formula  symmetry  case  theory  remark  result  observed
TaWC2  P4/mmm  (001) in-plane biaxial strain of -0.75%  PET-OMAD-S (machine-learned potential)  without LO-TO splitting  highest Γ-point phonon frequency 606 cm^-1  -
Ga2Sn  P6_3/mmc  -  LDA  doubtful: it includes the strain energy of another functional's geometry  enthalpy of formation 0.1 eV atom⁻¹  -
Zn3SeTe2  P3m1  -  HSEsol  -  computed Eg 1.5 eV  -
Ti2Ta3Nb3C4  P3m1  -0.5% uniaxial strain along [0001]  r2SCAN  -  computed Eg 0.0 eV  -
HgBi2O6  P4_2/mnm  -  SevenNet-l3i5 (machine-learned potential)  -  enthalpy of formation -0.6 eV atom⁻¹  -
rocksalt zirconium nitride  -  ε_[001] = +2%, uniaxial  PBEsol  -  atomic volume 12 Å³ per atom  unstrained ZrN (Fm-3m): volume = 11.99 Å³/atom (diffraction)
Zr3Si3N8  R3  -  mBJ  -  harmonic mean of the directional hole effective masses 1.960 m₀  -
WSiC2  P6_3mc  -  r2SCAN  doubtful: it includes the strain energy of another functional's geometry  enthalpy of formation 0.3 eV atom⁻¹  -